DFT results

When tetragonal Sr2Pt3AuGa4 (P-4m2) (biaxially strained by +1% in the (001) plane) is calculated with optB86b-vdW, the electronic DOS in a window of about ±0.2 eV centered on the Fermi energy is 0.491 states/eV per atom.
We ran r²SCAN+D3(BJ) on monoclinic C5H5ClIAs (P21/m) (under 2 GPa pressure) and found that its calculated smallest valence-to-conduction band gap at the same k-point is 2.526 eV.
We ran r2SCAN on tetragonal FeCo2Ga3 (P4/mmm) (biaxially strained by +2% in the (001) plane) (remark: doubtful: the average over energy may be far from the value at the Fermi level itself, and can even change the other way) and found that its electronic DOS in a window of about ±0.2 eV centered on the Fermi energy is 0.651 states/eV per atom.
We ran r2SCAN on LuLiSSe (C2/m) and found that its E_form is -1.98 eV atom⁻¹.
We ran r2SCAN on tetragonal Mn2AlSi (I4/mmm) (spin-paired calculation) and found that its electronic DOS in a window of about ±0.4 eV centered on the Fermi energy is 1.412 states/eV per atom and its E − E_FM (FM-initialized reference) is 575.7 meV per Mn atom.
When orthorhombic ordered Ta0.6Nb0.4C (Immm) (biaxially strained by +2.25% in the (010) plane) is calculated with HSE06, the electronic DOS in a window of about ±0.2 eV centered on the Fermi energy is 0.298 states/eV per atom.
We ran PBEsol on orthorhombic ZrMnIr (Imma) and found that its cell length a is 4.863 Å, its lattice parameter b is 5.305 Å, its length of lattice vector c is 7.185 Å, its density is 12.12 g/cc and its average distance from each atom to its closest neighbor is 2.626 Å.
We ran MS0 on a free-standing 2D crystal of Sn2ZrS6 and found that its electron affinity χ is 5.54 eV.
When monoclinic MnCoPd2Ni2 (P2/m) is calculated with HISS (remark: doubtful: the cell isn't fully relaxed), the net spin moment is 1.41 μB/atom.
We ran HSE06 on orthorhombic CoPt2Cu3 (Pmmm) and found that its net spin moment is 0.45 μB/atom.
When monoclinic LaIn2BiTe4 (P2/m) is calculated with r2SCAN, the polycrystalline shear modulus in the Voigt-Reuss-Hill approximation is 16.99 GPa, the E_VRH is 42.63 GPa, the ν_VRH is 0.254, the polycrystalline longitudinal sound velocity is 2.863 km/s, the transverse acoustic velocity v_T in polycrystalline form is 1.643 km/s and the Debye temperature from elastic wave velocities is 164.8 K.
When tetragonal Tl2Sc2Bi2S (I4/mmm) is calculated with LDA, the calculated electronic band gap is 0.00 eV.
We ran HSE06 on NbSn2PtTe7Se (Pm) (-0.75% uniaxial strain along [001]) and found that its calculated electronic band gap is 0.00 eV.
We ran r2SCAN on orthorhombic Pd2Pt6Si (Immm) ([010] axis strained uniaxially by -1.5%) and found that its longest center-to-vertex distance in the Si coordination polyhedron is 2.732 Å and its mean lateral strain ε_lat is 0.563 %.
We ran r2SCAN on tetragonal CmSe2 (P4/nmm) and found that its net spin moment is 2.32 μB/atom.
When TiNb2Mn3 (P4/mmm) (+3.6% uniaxial strain along [001]) is calculated with PBEsol, the net spin moment is 0.00 μB/atom.
We ran HSE06+BSE on B2S2O9 (C2) and found that its E_b (lowest direct exciton) is 2.398 eV, its energy of the lowest optically active exciton is 7.109 eV and its n_BSE(589 nm) is 1.677.
When Au4Pd4Ge (I4/mmm) is calculated with HSE06, the electronic DOS in a window of about ±0.2 eV centered on the Fermi energy is 0.286 states/eV per atom.
When orthorhombic Si3N (Cmmm) (under 4.5 GPa pressure) is calculated with r²SCAN+rVV10, the calculated electronic band gap is 0.00 eV.
When rhombohedral ordered Cd0.875Mg0.125Se0.125Te0.875 (R3m) is calculated with HSE06 (remark: doubtful: it includes the strain energy of another functional's geometry), the E_form is -0.66 eV atom⁻¹.
We ran DD-RSH-CAM on C16H22Br6F2N2Sn (P-1) and found that its calculated smallest valence-to-conduction band gap at the same k-point is 4.108 eV. As measured, it has an optical gap of 2.58 eV.
We ran LDA on tetragonal Co2B (I4/mcm) (ferromagnetic configuration) and found that its electronic DOS in a window of about ±0.4 eV centered on the Fermi energy is 1.148 states/eV per atom, its spin polarisation of the electronic states near the Fermi level is -40.88 % and its max. atomic spin moment m_s is 0.800 Bohr magnetons. Experiment gives Co2B (I4/mcm) an ordered moment of 0.81 μB (single crystal, for Co, magnetometry).
We ran PET-OMat-S (machine-learned potential) on cubic AlBiO3 and found that its V/N is 10.9 Å³ per atom.
When monoclinic GaN4 (C2/m) is calculated with PBEsol, the E_form is 0.44 eV atom⁻¹.